Computed values

## In2SeS, sheet, -1.5% biaxial strain in its plane
PBE results
calculated energy band gap: 1.72 eV

## PbZnSe2 (space group P63mc)
PBEsol results
crystallographic density D_x: 6.155 g/cm3
average nearest-neighbour interatomic distance: 2.560 angstrom
cell length a: 4.054 angstrom
c: 16.32 angstrom
mean bond length between the Pb site and its 4 nearest neighbours: 2.954 angstrom

## tetragonal NaLi₂F₃ (space group No. 139), -1% uniaxial deformation along [001]
SevenNet-l3i5 (machine-learned potential) results
average volume per atom: 10.2 Å3/atom

## cubic RuO₂ (space group No. 225)
PBEsol results
formation energy from the elements: -0.94 eV atom⁻¹
measured: RuO2 (P42/mnm): formation enthalpy = -72.8 kcal/mol (298 K)

## rhombohedral TiMoCN (space group No. 160)
SevenNet-0 (machine-learned potential) results
formation energy from the elements: -0.82 eV atom⁻¹

## trigonal SnBrI (space group No. 156)
LDA results
bulk modulus: 19 GPa

## hexagonal B₂NP (space group No. 187)
PBE+D3(BJ) results
cell length a: 2.909 angstrom
c: 6.618 angstrom
crystallographic density D_x: 2.280 g/cm3
average nearest-neighbour interatomic distance: 1.679 angstrom
shortest B–neighbor distance in the first coordination shell: 1.679 angstrom
first-shell B bond distance (max.): 1.679 angstrom

## tetragonal La₂ScTiO₆ (space group No. 123)
PBE results
average volume per atom: 13.0 Å3/atom

## rhombohedral ScBi₂AlO₆ (space group No. 146)
vdW-DF-C09 results
bulk modulus: 151 GPa

## hexagonal FeNi₉ (space group No. 187)
PBE results
total magnetic moment per atom: 0.81 μB per atom
measured: Fe0.1Ni0.9 (alloy, Fm-3m): saturation moment per atom = 0.868 μB (5 K, SQUID magnetometry)

## orthorhombic LaYAl₂O₆ (space group No. 44)
PBEsol results
remark: doubtful
harmonic average of the effective mass of holes over crystal directions: 1.031 mₑ

## trigonal SnSi₄C₅ (space group No. 156)
r2SCAN results
average volume per atom: 11.4 Å3/atom